Calculated properties

We ran GGA-PBEsol on Ca2CuO3 (space group Immm) (remark: without LO-TO splitting) and found that its ω_max(Γ) is 655 1/cm. Experimentally, Ca2CuO3 (Immm) has a highest zone-centre phonon of 670 cm⁻¹ (powder, FTIR transmission).

When Hg4SSeTe2 (space group I-42m) (-2.4% uniaxial strain along [110]) is calculated with PET-OMat-S+D3(BJ) (machine-learned potential) (remark: without LO-TO splitting), the ω_max(Γ) is 235 1/cm.

When MoCuAl2 (space group P4/mmm) is calculated with LDA (remark: without LO-TO splitting), the ω_max(Γ) is 385 1/cm.

We ran GGA-PBEsol on LaAuSe2 (space group C2/m) (remark: without LO-TO splitting) and found that its ω_max(Γ) is 235 1/cm.

When M'-YTaO4 (space group P2/c) (ε_biax = +2% in the (100) plane, all other strains zero) is calculated with GGA-PBEsol (remark: without LO-TO splitting), the ω_max(Γ) is 785 1/cm. When unstrained YTaO4 (M' (modified monoclinic), P2/c) is measured, the highest zone-centre phonon is 818 cm⁻¹ (powder, Raman-active modes only, Raman spectroscopy).

We ran GGA-PBEsol on GeSi5 (space group Imm2) (at 6 GPa) (remark: without LO-TO splitting) and found that its ω_max(Γ) is 533 1/cm.

When Hf2BSe (space group R3m) is calculated with GGA-PBEsol (remark: without LO-TO splitting), the ω_max(Γ) is 573 1/cm.

We ran GGA-PBEsol on Zn2Sc3InO8 (space group R-3m) (remark: without LO-TO splitting) and found that its ω_max(Γ) is 610 1/cm.

We ran r²SCAN on Co2FeAl (space group Fm-3m) (-3% (001) biaxial strain) (remark: without LO-TO splitting) and found that its ω_max(Γ) is 382 1/cm.

We ran GGA-PBEsol on SrGeTe2 (space group R-3m) (remark: without LO-TO splitting) and found that its ω_max(Γ) is 152 1/cm.

When YZn3Ru2 (space group Cmmm) is calculated with GGA-PBEsol (remark: without LO-TO splitting), the ω_max(Γ) is 286 1/cm.

We ran LDA on BeS (space group P42/mnm) (remark: without LO-TO splitting) and found that its ω_max(Γ) is 650 1/cm.